Calculated properties

NiGeO2 (P4/nmm)
functional: SCAN
remark: doubtful: so small a gap may close between the k-points
computed band gap: 0.10 eV

elemental fluorine (R-3m), at 6 GPa
functional: vdW-DF2
volume: 11.1 Å³/atom

TaMo3Se6Te2 (Cm)
functional: r²SCAN+D3(BJ)
shortest distance from Mo to its first shell of neighbours: 2.531 Å
longest distance from Mo to its first shell of neighbours: 2.726 Å

Sc2Mo2BC2 (P1)
functional: r2SCAN
formation energy: -0.46 eV/atom

Fe3Ni2 (P-3m1)
functional: r2SCAN
net magnetic moment: 2.10 μB/atom
lab value: Fe0.6Ni0.4 (alloy, Fm-3m): saturation moment per atom 1.8 μB (experimental value quoted from Swartzendruber et al.)

Cu2ZnSiS3Te (Cc)
functional: r2SCAN
mean electron effective mass: 0.24 m_e

CoIrSi (P6_3/mmc)
functional: SevenNet-l3i5 (machine-learned potential)
volume: 12.4 Å³/atom

MoCr3 (Cmcm)
functional: PBEsol
lattice constant a: 5.810 Å
lattice constant b: 8.238 Å
lattice constant c: 4.099 Å
density: 8.530 g/cm³
mean distance to the nearest neighbour: 2.470 Å